Ti3C2 (space group C2/m, #12) | SCAN (remark: doubtful: it includes the strain energy of another functional's geometry) | heat of formation -0.94 eV/atom
Li2SnO3 (lithium metastannate) (space group Cmmm, #65) | hybrid DFT (HSE06) | heat of formation -1.92 eV/atom
CoRu3 (space group C2/m, #12) | hybrid DFT (HSE06) | heat of formation 0.42 eV/atom
HfSiO4 (hafnium(IV) silicate) (space group F-43m, #216) | RPA@r²SCAN | heat of formation -3.19 eV/atom; vs lab value: HfSiO4 (I41/amd): formation enthalpy -2050 kJ/mol (powder, 298 K, drop solution calorimetry)
Cu2O (dicopper oxide) (space group Cmcm, #63) | r²SCAN+rVV10 | heat of formation -0.39 eV/atom; vs lab value: Cu2O (cubic, Pn-3m): formation enthalpy -168.6 kJ/mol
BaMgPd2Al2 (space group P-3m1, #164) | DFT (LDA) | heat of formation -0.65 eV/atom
Na4H4TeSSe2 (space group Cm, #8) | r²SCAN+D3(BJ)-ATM+SOC | heat of formation -0.69 eV/atom
Hg3Sb2BrCl (space group P1, #1) | MS0 (remark: doubtful: it includes the strain energy of another functional's geometry) | heat of formation -0.29 eV/atom
Ti4AlAsN2 (space group P-6m2) | DFT (LDA) (remark: doubtful: it includes the strain energy of another functional's geometry) | heat of formation -1.61 eV/atom
BeNa2SnS4 (space group I-4, #82) | DFT (r2SCAN) | heat of formation -1.06 eV/atom
CsKFeGeTe4 (space group I222, #23) | DFT (r2SCAN) | heat of formation -0.59 eV/atom
Co2RuSn (space group Fm-3m, #225) | DFT (r2SCAN) | heat of formation 0.12 eV/atom
CsSrP (space group R-3m, #166) | DFT (LDA) (remark: doubtful: it includes the strain energy of another functional's geometry) | heat of formation -0.50 eV/atom
LaPt3B (space group Pm-3m, #221) | hybrid DFT (HSE06) | heat of formation -0.79 eV/atom
Mg2Pb4TeSSe4 (space group C2/m, #12) | mBEEF | heat of formation -0.71 eV/atom
CaLiYIn (space group F-43m, #216) | SevenNet-l3i5 (machine-learned potential) | heat of formation -0.31 eV/atom
In2AlGaTe4 (space group P1, #1) | BEEF-vdW | heat of formation -0.35 eV/atom
TaTi2MoCo2 (space group Fmm2, #42) | SevenNet-l3i5 (machine-learned potential) | heat of formation -0.33 eV/atom
ZrMnCo3Cu (space group R3m, #160) | SevenNet-l3i5 (machine-learned potential) | heat of formation -0.11 eV/atom
HfNbSi (space group Ima2, #46) | PET-OMat-S (machine-learned potential) | heat of formation -0.66 eV/atom
MgZnSi2Sb4 (space group I-4, #82) | DFT (LDA) | heat of formation 0.02 eV/atom
Ni6In2N (space group Fm-3m) | DFT (r2SCAN) | heat of formation -0.13 eV/atom
Cd2BiSbO6 (space group R-3, #148) | r²SCAN+rVV10 | heat of formation -1.44 eV/atom
ordered Ge0.4Sn0.6 (space group Imma, #74) | DFT (r2SCAN) | heat of formation 0.06 eV/atom
LaAgSb (space group P63/mmc, #194) | rSCAN | heat of formation -0.85 eV/atom
Sr2Ca (space group I4/mmm, #139) | OFR2 | heat of formation 0.01 eV/atom
AlPS2Se2 (space group C2, #5) | SCAN (remark: doubtful: it includes the strain energy of another functional's geometry) | heat of formation -0.59 eV/atom
Mo2VC (space group P63/mmc, #194) | PET-OMat-S (machine-learned potential) | heat of formation 0.05 eV/atom
ordered In0.8Ga0.2P (space group I-4, #82) | PET-OMat-S (machine-learned potential) | heat of formation -0.27 eV/atom
Ba4C3F (space group Pm-3m, #221) | SevenNet-0 (machine-learned potential) | heat of formation 0.14 eV/atom
Ba2CaB2SeS5 (space group Cm, #8) | DFT (r2SCAN) | heat of formation -1.60 eV/atom
Mg6S5 (space group C2/m) | DFT-PBEsol | heat of formation -1.25 eV/atom